formula & symmetry & case & functional & remark & computed band gap [eV] & experiment \\
\hline
ordered Hf$_{0.5}$Ti$_{0.5}$O$_2$ & No. 18 & - & r²SCAN0 & - & 5.47 & Hf0.5Ti0.5O2 (orthorhombic, Pbcn): optical gap = 3.42 eV (film, as deposited, indirect allowed transition, XPS Hf:Ti 0.48:0.52, optical absorption) \\
ordered Hf$_{0.75}$Zr$_{0.25}$O$_2$ & No. 115 & - & mBJ & - & 5.40 & - \\
AlPSe$_4$ & No. 23 & - & PBE+D3(BJ) & - & 1.02 & - \\
PtCu6Al & R-3m & - & rSCAN & - & 0.00 & - \\
MgZnO2 & P4/mmm & - & r²SCAN+D3(BJ) & - & 2.12 & MgZnO2 (alloy, P63mc): band gap = 4.5 eV (film) \\
ScPb$_2$BiO$_6$ & No. 225 & at the lattice parameters of ScPb$_2$TaO$_6$ & AM05 & - & 2.36 & - \\
InGaSb2 & P3m1 & +2% biaxial strain in the (0001) plane, other dimensions held & HSE & doubtful: the step to a band edge, which was taken from another method's bands, may not hold here & 0.00 & unstrained Ga0.5In0.5Sb (alloy, F-43m): band gap = 0.34 eV \\
sodium oxide (Na$_2$O) & No. 224 & at the lattice parameters of Ag$_2$O & PBE+D3 & - & 0.77 & - \\
In3GaS6 & R3 & +0.75% uniaxial strain along [11-20] & LDA & - & 0.00 & - \\
zinc-blende ZnS & F-43m & +2% uniaxial strain along [111] & GW (G0W0@PBEsol) & - & 3.21 & unstrained ZnS (β, F-43m): band gap = 3.6 eV (0 K) \\
WMoS$_2$Se$_2$ & No. 6 & uniaxial [100] strain of +4.5% & PBE0 & - & 1.87 & WMoS2Se2 (alloy, P63/mmc): optical gap = 1.74 eV (nanostructure, UV-Vis absorbance) \\
FeSi-type ruthenium monosilicide & - & - & GGA-PBEsol & - & 0.24 & band gap = 0.31 eV (activated resistivity) \\
CuAu-I Ga$_{0.5}$Al$_{0.5}$As & - & - & HSEsol+SOC & - & 1.49 & - \\
Pb2SnTiO6 & P4/mmm & at 12 GPa & GGA-PBEsol & - & 2.46 & - \\
Ga$_4$Al$_2$P$_5$Sb & No. 6 & at the lattice parameters of Ga$_4$Al$_2$As$_5$Sb & LAK & - & 0.90 & - \\
FeSb$_2$S$_4$ & No. 62 & 3 GPa & rev-vdW-DF2 & doubtful & 0.25 & - \\
gallium phosphide (GaP) & - & - & GW (G0W0@PBE) & - & 2.23 & band gap = 2.24 eV (p-type) \\
CSi$_9$ & No. 82 & - & GFN1-xTB (tight binding) & - & 0.86 & - \\
TiTaCo$_3$Al$_3$ & No. 25 & - & r²SCAN & - & 0.00 & - \\
InAl$_5$N$_6$ & No. 8 & - & rSCAN & - & 3.18 & - \\
2H ε-gallium selenide & - & uniaxial [11$\bar{2}$0] strain of +1.2% & HSE06@PBE & - & 1.40 & unstrained GaSe (P-6m2): band gap = 2.0 eV (300 K) \\
InAlSe$_3$ & No. 194 & - & r²SCAN & - & 0.51 & - \\
SnWO$_5$ & No. 31 & - & PBE0@PBE & - & 3.19 & - \\
Cd$_4$Hg$_2$SeS$_5$ & No. 156 & +3% equibiaxial strain in (11$\bar{2}$0) & revPBE+D3(BJ) & doubtful: the gap is so narrow that the bands may be crossed or inverted & 0.10 & - \\
TaNb$_5$Mo$_6$Al$_4$ & No. 5 & +2.4% equibiaxial strain in (001) & vdW-DF & - & 0.00 & - \\
tin(IV) bromide (SnBr$_4$) & No. 14 & 4 GPa & HSE06@PBE & - & 3.25 & - \\
Ba$_2$ZrTiO$_6$ & No. 99 & - & HSE & - & 3.98 & Ba2ZrTiO6 (alloy, Pm-3m): band gap = 3.3 eV (diffuse reflectance) \\
ordered Mg$_{0.5}$Zn$_{0.5}$Te & No. 156 & - & PBE0@PBE & - & 2.81 & - \\
HfZrSn$_2$O$_8$ & No. 47 & - & r²SCAN & - & 2.73 & - \\
NaLiNb$_2$O$_6$ & No. 146 & - & RPBE & - & 3.22 & - \\
ordered AlSb$_{0.25}$As$_{0.75}$ & No. 215 & - & HSEsol & - & 1.32 & - \\
K$_4$BePAs & No. 160 & under +1.12% shear between [1$\bar{1}$00] and [0001] & RPBE+D3 & - & 1.18 & - \\